Task: estimate the vdW-DF2 result for TiSiO4 [I41md] (remark: doubtful: it includes the strain energy of another functional's geometry).
Answer: enthalpy of mixing ΔH_mix from the P42/mnm end members TiO₂ and SiO₂ 78.80 meV per atom

Task: estimate the PBEsol result for the (112̄0) surface plane of rhombohedral CoRh [R3̄m] (film thickness 3.9 Å).
Answer: DOS near EF (about ±0.2 eV) 1.788 states/eV per atom, degree of spin polarisation around EF -27.50 % and highest spin magnetic moment among all atomic sites 1.983 μB

Q: What does r2SCAN+D4 give for rhombohedral Sb₂SeTe₂ [R3̄m]?
A: The calculated min. direct gap is 0.343 eV.
As measured, Sb2SeTe2 (alloy, R-3m) has a band gap of 0.42 eV (98 K, FTIR).

Task: estimate the r2SCAN+D4 result for AlOF [Pmmn].
Answer: calculated min. direct gap 6.425 eV

Task: estimate the PBEsol result for the (100) surface plane of tetragonal BiIn [P4/nmm] (film thickness 12.2 Å).
Answer: surface energy γ 0.50 J/m2

Q: What does PBEsol give for a Zr_Y center in rock-salt YN [Fm3̄m] (with 25% zirconium)?
A: The calculated HOMO-LUMO energy gap ΔEHL is 0.000 eV.

Task: estimate the PBE result for a Cd_Al center in trigonal AlAgS₂ [P3m1] (1 of 9 replaced) (remark: doubtful: it includes the strain energy of another functional's geometry).
Answer: substitutional energy 2.62 eV

Task: estimate the revPBE result for Ta3CP2 [R32] (remark: doubtful).
Answer: DOS near EF (about ±0.4 eV) 0.551 states/eV per atom

Q: What does PBE give for a neutral P_As center in tetragonal Sc₂AsPO₈ [I4̄m2] (calculated in a cell of 48 atoms)?
A: The average outward breathing displacement of the defect's nearest neighbours is -0.144 angstrom and the largest displacement magnitude among host-lattice atoms is 0.156 angstrom.

Q: What does SCAN give for a neutral Cuᵢ center in hexagonal WO₂ [P6₃/mmc] (supercell of 24 atoms, under oxygen-rich conditions) (remark: doubtful: it includes the strain energy of another functional's geometry)?
A: The E_f is 2.82 eV.

Q: What does LDA give for a neutral Ir vacancy in TiIrO4 [Cmmm] (24-atom cell, from the pure elements)?
A: The E_f is 3.77 eV.

Q: What does HSE06@PBE give for a nanosheet of WS₂?
A: The electron affinity χ is 3.39 eV.

Task: estimate the RPBE result for a sheet of WSSe [R3m] (2 layers).
Answer: calculated Eg 1.07 eV
When WSSe (R3m) is measured, the optical gap is 1.77 eV (film, 1 layer, 295 K, micro-photoluminescence peak).

Task: estimate the PBE+U result for BaSrZrTiO6 [Pmmm].
Answer: calculated Eg 2.50 eV

Task: estimate the r2SCAN result for a neutral Ni_As center (site 3 of 4) in monoclinic Ni₃Co₃P₂As₄ [Cm] (vs. pure elements, 24 atoms/cell) (remark: doubtful: it includes the strain energy of another functional's geometry).
Answer: E_f 1.60 eV

Task: estimate the r2SCAN result for a neutral F interstitial in SnGe2 [P3m1] (24-atom cell).
Answer: largest displacement magnitude among host-lattice atoms 0.034 angstrom

Q: What does PBEsol give for a (010)-cut slab of ordered CaSn₀.₅Ge₀.₅ (thickness t ≈ 9 Å (ordered-cell indices), Ba substitution at the outermost Ca sites)?
A: The electron work function is 2.77 eV.

Q: What does PBEsol give for an As_Te center in a sheet of TiSTe (1 of 12 replaced)?
A: The a-axis lattice constant is 3.514 angstrom, the separation of the outermost nuclei along the surface normal is 3.192 angstrom, the ⟨d⟩ from the doped site to its 3 NNs is 2.575 angstrom and the per-atom area change ΔA/A0 is -0.987 %.

Q: What does PBE+D3 give for a neutral Cuᵢ center in mixed-valence perovskite AuCsCl₃ (calculated in a cell of 30 atoms) (remark: doubtful)?
A: The net magnetic moment of the simulation cell (spin only) is 0.279 μB and the highest spin magnetic moment among all atomic sites is 0.066 μB.

Q: What does MACE-MPA-0 (machine-learned potential) give for TaMoS4 [Pm] (remark: doubtful: it includes the strain energy of another functional's geometry)?
A: The formation energy from the elements is -0.93 eV atom⁻¹.

Q: What does PBE give for K2MgMnF6 [C2/m]?
A: The a-axis lattice constant is 11.33 angstrom, the cell parameter along the b axis is 3.227 angstrom, the lattice parameter c is 7.893 angstrom, the ρ_calc is 3.122 g/cm^3, the average nearest-neighbor distance is 2.203 angstrom and the conventional unit cell angle β is 90.13 °.

Task: estimate the HSE06@PBE result for a neutral Sn_Pb center (site 1 of 2) in monoclinic SnPb₄Te₅ [C2/m] (calculated in a cell of 30 atoms).
Answer: calculated largest spacing between adjacent energy levels near the Fermi level 0.674 eV and calculated HOMO-LUMO energy gap ΔEHL 0.674 eV
In the lab, Pb0.8Sn0.2Te (alloy, Fm-3m) shows a band gap of 0.21 eV (300 K, p-type, near-surface region, from extrapolation of capacitance curve, electrolyte capacitance-voltage).

Task: estimate the PBEsol result for orthorhombic EuSrSi₃Ge [Imm2].
Answer: formation energy from the elements -0.52 eV atom⁻¹

Q: What does PBE give for the (100) surface plane of monoclinic ZnSiO₃ [C2/m] (film thickness 19.9 Å)?
A: The electron affinity χ is 4.97 eV.

Q: What does PBEsol give for a (100)-cut slab of ordered Zr₀.₅Ti₀.₅O₂ (slab thickness of about 8 Å)?
A: The calculated min. direct gap is 3.187 eV.

Q: What does RPBE give for a nanosheet of VHfO₄?
A: The net magnetic moment μ is 0.17 μB/atom.

Task: estimate the PET-MAD-S 1.6 (machine-learned potential) result for Sr3Sc2S6 [I4/mmm].
Answer: C44 13.70 GPa and highest Γ-point phonon frequency of the simulation cell 431.2 cm-1

Q: What does LDA give for orthorhombic ordered In₀.₅Ga₀.₂₅Al₀.₂₅As [Pmm2]?
A: The Debye temperature derived from elastic moduli is 291.1 K.

Task: estimate the PBE result for a neutral Oᵢ center in monoclinic ordered Sc₀.₈In₀.₂N [C2/m] (calculated in a cell of 30 atoms).
Answer: calculated largest spacing between adjacent energy levels near the Fermi level 1.145 eV and calculated HOMO-LUMO energy gap ΔEHL 1.145 eV

Task: estimate the LDA result for a nanosheet of rhombohedral C [R3̄m] (5 ML).
Answer: energy of cleavage 0.10 J/m2

Q: What does PBEsol give for a neutral Se_S center (site 3 of 3) in trigonal ordered Mg₀.₅Zn₀.₅S₀.₅Se₀.₅ [P3m1] (vs. pure elements, 48 atoms/cell)?
A: The E_f is 0.21 eV.

Task: estimate the PET-OMat-S (machine-learned potential) result for monoclinic ordered In₀.₁₂₅Ga₀.₆₂₅Al₀.₂₅As [Pm].
Answer: formation energy from the elements -0.34 eV atom⁻¹